Calculations on beta-germanium(IV) nitride in P6_3/m (+1.5% biaxial strain in the (0001) plane, other dimensions held) with HSE06@PBE yield a computed VBM–CBM gap of 3.19 eV.

With HSEsol, we obtain for GaInSc2O6 in R3 a computed VBM–CBM gap of 4.88 eV.

With PBE+D3(BJ), we obtain for aurivilliusite (Hg2OI) (+0.8% uniaxial strain along [100]) a computed VBM–CBM gap of 0.82 eV.

With WC, we obtain for LiInS in P4/mmm a computed VBM–CBM gap of 0.00 eV.

With r²SCAN, we obtain for W2ReO9 in P-3m1 a computed VBM–CBM gap of 0.00 eV.

With r2SCAN+SOC, we obtain for TiHf3O8 in P-4m2 (on the lattice of Hf3ZrO8) a computed VBM–CBM gap of 2.52 eV.

Calculations on CuPt-ordered GaInAs2 with HSEsol yield a computed VBM–CBM gap of 0.42 eV. Experiment gives Ga0.5In0.5As (alloy, F-43m) a band gap of 0.72 eV (polycrystal, 300 K, direct, n = 5e16 to 2.5e18 cm-3, photoconductivity).

Calculations on GeZnSnO4 in Pmma with GGA-PBEsol yield a computed VBM–CBM gap of 0.00 eV.

With HSE06@PBE, we obtain for Li4Cl3Br in Cmmm a computed VBM–CBM gap of 6.57 eV.

Calculations on Fe2Mn in Fmmm (-4.5% biaxial strain in the (001) plane) with GGA-PBE yield a computed VBM–CBM gap of 0.00 eV.

With GGA-PBEsol, we obtain for scandium mononitride in P6_3/mmc (+2.25% shear strain between [0001] and [1-100]) a computed VBM–CBM gap of 0.29 eV. In the lab, unstrained ScN (rock salt, Fm-3m) shows a band gap of 1.2 eV (ARPES).

With HSE06@PBE, we obtain for matlockite-type BaFI in P4/nmm (+1.6% uniaxial strain along [100]) a computed VBM–CBM gap of 4.81 eV.

With r²SCAN, we obtain for GaInPAs in Pmm2 a computed VBM–CBM gap of 0.79 eV.

With PBEsol0, we obtain for a free-standing 2D crystal of Bi6SSe4Te4 a computed VBM–CBM gap of 1.86 eV.

With revPBE+D3(BJ), we obtain for LiGaSTe in R3m a computed VBM–CBM gap of 1.54 eV.

Calculations on KNaMg2As2 in P4mm (+3% biaxial strain in the (100) plane) with HSE03 yield a computed VBM–CBM gap of 1.26 eV.

Calculations on PtFeSe2 in P-3m1 with GGA-PBE yield a computed VBM–CBM gap of 0.00 eV.

Calculations on yttrium tantalate in P2_1 (+2.25% shear strain between [001] and [010]) with PBE0@PBE yield a computed VBM–CBM gap of 5.72 eV. Experiment gives unstrained YTaO4 (phase not stated) an optical gap of 5.1 eV (absorbance spectrum).

Calculations on GeSi2N4 in P2_1/m with GLLB-SC yield a computed VBM–CBM gap of 5.73 eV.

With GGA-PBE, we obtain for AlSc3O6 in R-3 a computed VBM–CBM gap of 4.09 eV.

Calculations on yttria in P-3m1 (on the lattice of Gd2O3) with GGA-PBE yield a computed VBM–CBM gap of 4.00 eV. Experiment gives unstrained Y2O3 (bixbyite, Ia-3) a band gap of 5.5 eV.

With HSE06@PBE, we obtain for W3MoS4Se4 in P3m1 a computed VBM–CBM gap of 1.12 eV.

With rev-vdW-DF2, we obtain for SnZnO2 in P4/nmm (at 16 GPa) a computed VBM–CBM gap of 0.24 eV.

With GGA-PBE, we obtain for TaTiBa2O6 in P4/mmm a computed VBM–CBM gap of 0.00 eV.